Computed values

We ran vdW-DF on TlI<sub>3</sub> [I4/mmm] and found that its volume is 45.8 Å³ per atom.
We ran DFT (LDA) on 4H-SiC and found that its calculated band gap is 2.17 eV. In experiments on it, the band gap is 3.26 eV (4H polytype).
We ran DFT-PBE on zinc-blende GaN [F-43m] (at 3 GPa) and found that its volume is 11.6 Å³ per atom. Measurements on GaN (P63mc) at ambient pressure find a volume of 11.52 Å³/atom (diffraction).
We ran DFT-PBEsol on ScInAlN<sub>3</sub> [P3m1] and found that its hole mass (harmonic mean over directions) is 0.816 m_e.
When InBC [P-6m2] is calculated with DFT-r2SCAN, the volume is 12.4 Å³ per atom.
When BN [P-6m2] (ε_[11-20] = -0.5%, uniaxial) is calculated with GFN1-xTB (tight binding), the calculated band gap is 3.99 eV. Experiment gives unstrained BN (P-6m2) an optical gap of 6.04 eV (deep-UV cryogenic micro-photoluminescence of the exciton).
When Cs<sub>2</sub>Ni<sub>3</sub>P<sub>2</sub>I<sub>2</sub> [Fmm2] (biaxially strained by -0.5% in the (100) plane) is calculated with DFT-PBEsol, the energy relative to the unstrained cell is 0.172 meV/atom and the mean in-plane stress, positive in tension is -0.147 GPa.
When ordered Sc<sub>0.75</sub>In<sub>0.25</sub>N [Cmmm] is calculated with DFT-PBE (remark: doubtful: it includes the strain energy of another functional's geometry), the energy of formation is -1.33 eV per atom.
When stannite Cu2ZnGeSe4 [I-42m] (-1.5% biaxial strain in the (001) plane) is calculated with PBE+D3(BJ), the volume is 21.7 Å³ per atom. In experiments on unstrained Cu2ZnGeSe4 (I-42m), the volume is 21.73 Å³/atom (diffraction).
We ran DFT-r2SCAN on MnMo<sub>3</sub>P<sub>4</sub> [P-6m2] (P = 7.5 GPa) and found that its net moment is 0.12 μB per atom.
We ran AM05 on α-V<sub>2</sub>O<sub>5</sub> [Pmmn] (remark: doubtful: it includes the strain energy of another functional's geometry) and found that its energy of formation is -2.34 eV per atom. Experiment gives it a formation enthalpy of -370.6 kcal/mol (298.15 K).
When ordered Sn<sub>0.4</sub>Ge<sub>0.2</sub>Si<sub>0.4</sub> [R3m] (+2% biaxial strain in (0001), no Poisson relaxation) is calculated with PET-MAD-S 1.6 (machine-learned potential), the energy relative to the unstrained cell is 8.779 meV/atom and the mean in-plane stress, positive in tension is 2.565 GPa.
We ran DFT-r2SCAN on SiO<sub>2</sub> [P2<sub>1</sub>2<sub>1</sub>2<sub>1</sub>] and found that its calculated smallest direct gap is 6.150 eV. As measured, SiO2 (P42/mnm) has an optical gap of 8.75 eV (single crystal, 290 K, optical absorption threshold).
When ordered W<sub>0.25</sub>Mo<sub>0.75</sub>Te<sub>2</sub> [Imm2] ([001]–[010] shear strain: +4.5%) is calculated with rev-vdW-DF2, the mean distance to the nearest neighbour is 2.728 Å, the shortest distance from Te to its first shell of neighbours is 2.726 Å and the longest distance from Te to its first shell of neighbours is 2.738 Å.
We ran PBE+D3(BJ) on PtSSe [C2/m] (-2.4% biaxial strain in (001), no Poisson relaxation) and found that its energy relative to the unstrained cell is 16.33 meV/atom and its mean in-plane stress, positive in tension is -6.276 GPa.
When a freestanding sheet of NbWS<sub>3</sub>Se is calculated with DFT-PBEsol, the density of states within about 0.2 eV of the Fermi level is 0.441 states/eV per atom.
We ran DFT-PBEsol on Ni<sub>6</sub>InAs [P4/mmm] and found that its energy of formation is -0.17 eV per atom.
When Ag<sub>2</sub>HfMoF<sub>12</sub> [Cmmm] (under uniaxial strain of +2% in the [010] direction, other dimensions fixed) is calculated with PBE0 (remark: doubtful: the step to a band edge, which was taken from another method's bands, may not hold here), the calculated smallest direct gap is 1.519 eV.
When antifluorite Na<sub>2</sub>O (ε_[111] = +2.4%, uniaxial) is calculated with DFT-PBE, the volume is 14.7 Å³ per atom. Experiment gives unstrained Na2O (Fm-3m) a volume of 14.25 Å³/atom (diffraction).
We ran DFT-PBEsol on a freestanding sheet of HfTaSe<sub>2</sub>Te<sub>2</sub> (uniaxial strain of +4% parallel to the shortest primitive vector) and found that its density of states within about 0.2 eV of the Fermi level is 0.474 states/eV per atom, its energy relative to the unstrained cell is 12.00 meV/atom and its uniaxial stress, positive in tension is 2.387 N/m.
When Nb<sub>6</sub>Zn<sub>7</sub> [R-3m] (biaxially strained by -4.5% in the (0001) plane) is calculated with DFT (LDA) (remark: doubtful), the energy relative to the unstrained cell is 71.46 meV/atom.
When orthorhombic perovskite CaMnO<sub>3</sub> is calculated with DFT (LDA) (remark: not the ground state), the largest spin moment on one atom is 2.490 μB. As measured, CaMnO3 (Pnma) has an ordered moment of 2.75 μB (orthorhombic perovskite, for Mn).
We ran rev-vdW-DF2 on HfSSe [C2/m] (P = 6 GPa) (remark: without LO-TO splitting) and found that its top optical phonon is 325 cm⁻¹.
We ran DFT (LDA) on VN [P6<sub>3</sub>/mmc] and found that its volume is 8.2 Å³ per atom. As measured, VN (Fm-3m) has a volume of 8.79 Å³/atom (diffraction).